Relaxed structures from a DFT study of interstitial Mo in Sb2Te3 (R-3m)

They can include metastable forms and reference structures, such as a clean host or a free molecule. Learned potentials proposed many of the starting structures, and made any amorphous part.

A periodic cell (MoSb20Te30, charge +4), relaxed in DD-RSH-CAM:
51
Lattice="10.7161 -3.7122 0 -4.2864 2.4748 -10.3073 0 14.8487 0" pbc="T T T"
Te -2.252 13.583 -10.259
Te 2.112 13.608 -10.292
Te 2.251 6.272 -10.248
Mo 4.423 7.435 -8.79
Sb 1.96 8.801 -8.413
Sb 4.262 12.333 -8.404
Sb 6.456 1.129 -8.33
Sb 2.177 1.185 -8.293
Sb 4.37 4.677 -8.282
Sb 0.083 4.977 -8.308
Sb -2.191 8.656 -8.293
Sb 0.025 12.419 -8.304
Sb -2.077 16.136 -8.308
Sb 6.703 8.802 -8.156
Te 4.294 -0.054 -6.657
Te -2.111 3.73 -6.616
Te 6.458 3.658 -6.572
Te 2.179 3.751 -6.6
Te 0.013 7.448 -6.619
Te 2.117 11.169 -6.634
Te 6.412 11.171 -6.628
Te 0.006 14.874 -6.618
Te -2.076 11.148 -6.487
Te 4.138 7.406 -6.299
Te -0.051 9.951 -3.96
Te 8.595 2.404 -3.842
Te 6.357 6.202 -3.836
Te 6.437 -1.182 -3.657
Te 4.298 2.456 -3.663
Te 2.141 6.09 -3.656
Te 4.267 9.88 -3.681
Te 8.538 9.886 -3.725
Te 2.136 13.625 -3.686
Te 0.011 2.482 -3.643
Sb 8.566 4.973 -2.383
Sb -0.06 12.361 -2.105
Sb 8.608 -2.48 -1.981
Sb 6.467 1.281 -2.04
Sb 4.276 4.949 -2.003
Sb 2.098 8.667 -2.019
Sb 6.39 8.658 -2.024
Sb 4.286 12.457 -2.03
Sb 2.152 1.239 -1.936
Sb -0.01 4.919 -1.95
Te 8.573 7.317 -0.056
Te 4.135 7.516 -0.108
Te 8.569 -0.116 -0.011
Te 4.296 -0.004 -0.002
Te 2.143 3.742 -0.012
Te 10.673 3.715 -0.027
Te -0.001 14.797 -0.046

A periodic cell (MoSb20Te30, charge +4, net moment 2 μB), relaxed in DD-RSH-CAM:
51
Lattice="10.7161 -3.7122 0 -4.2864 2.4748 -10.3073 0 14.8487 0" pbc="T T T"
Te 0.022 2.492 -10.306
Te 4.284 2.493 -10.251
Te -0.012 9.893 -10.281
Te -2.162 13.581 -10.279
Te 2.128 13.601 -10.296
Mo 4.267 7.411 -9.057
Sb 4.292 12.348 -8.388
Sb 6.451 1.143 -8.341
Sb 2.183 1.169 -8.337
Sb 0.038 4.926 -8.322
Sb -2.206 8.647 -8.338
Sb 0.009 12.437 -8.339
Sb -2.079 16.12 -8.32
Sb 4.333 4.656 -8.2
Sb 1.857 8.798 -8.217
Sb 6.646 8.8 -8.185
Te 4.287 -0.047 -6.66
Te -2.147 3.71 -6.61
Te 2.142 3.698 -6.602
Te 6.442 3.687 -6.554
Te -0.08 7.43 -6.576
Te -2.138 11.147 -6.584
Te 2.126 11.166 -6.616
Te 6.422 11.173 -6.629
Te 0.017 14.875 -6.633
Te 4.268 7.501 -6.401
Te 8.59 2.414 -3.826
Te 6.371 6.204 -3.818
Te 0.022 9.917 -3.76
Te 6.458 -1.256 -3.674
Te 4.309 2.442 -3.682
Te 0.024 2.468 -3.663
Te 2.141 6.16 -3.716
Te 4.276 9.916 -3.684
Te 8.598 9.913 -3.666
Te 2.17 13.616 -3.679
Sb 8.499 4.941 -2.291
Sb 6.463 1.245 -2.058
Sb 4.251 4.944 -2.055
Sb 8.612 -2.479 -1.976
Sb 2.163 1.246 -1.954
Sb 0.038 4.924 -2.02
Sb 2.1 8.707 -2.018
Sb 6.387 8.663 -2.047
Sb 0.008 12.378 -2.029
Sb 4.31 12.429 -2.005
Te 8.572 7.389 -0.069
Te 0.015 -0.004 0.001
Te 2.146 3.731 -0.026
Te 6.412 3.724 -0.039
Te 0.009 7.422 -0.027
